DFT results

Q: What does r2SCAN give for rhombohedral CaO4U (R-3m, no. 166) (remark: without LO-TO splitting)?
A: The highest phonon wavenumber at q = 0 (without LO–TO splitting) is 690 cm^-1.
As measured, it has a highest zone-centre phonon of 696 cm⁻¹ (Raman spectroscopy).

Task: estimate the r2SCAN result for Sc4Fe7Ge6 (Im-3m).
Answer: enthalpy of formation -0.35 eV/atom

Q: What does r2SCAN give for orthorhombic Li2MgO3Pd (Pmm2, no. 25)?
A: The calculated min. direct gap is 2.01 eV.

Task: estimate the linear response in PBEsol result for cubic AcH3Pd (Pm-3m, no. 221).
Answer: EPC constant λ 0.32

Q: What does r2SCAN+rVV10 give for tetragonal Cl3CsSr?
A: The calculated density is 3.14 g/cm3, the E_hull (compound itself excluded from the hull) is 21 meV atom⁻¹ and the cohesive energy E_c is 4.02 eV/atom.

Task: estimate the r2SCAN+rVV10 result for monoclinic Cs2O5Ti2 (C2/m, no. 12).
Answer: mean atomic volume 17.6 Å³/atom

Task: estimate the r2SCAN result for Lu5YCu4 (Cm).
Answer: maximum local magnetic moment 0.13 μB, magnetization 0.07 T and absolute spin polarisation at the Fermi level 7 %

Q: What does r2SCAN+rVV10 give for monoclinic P2Se6Sr2 (P21/c, no. 14)?
A: The calculated density is 4.43 g/cm3, the E_hull (compound itself excluded from the hull) is -154 meV atom⁻¹ and the cohesive energy E_c is 3.86 eV/atom.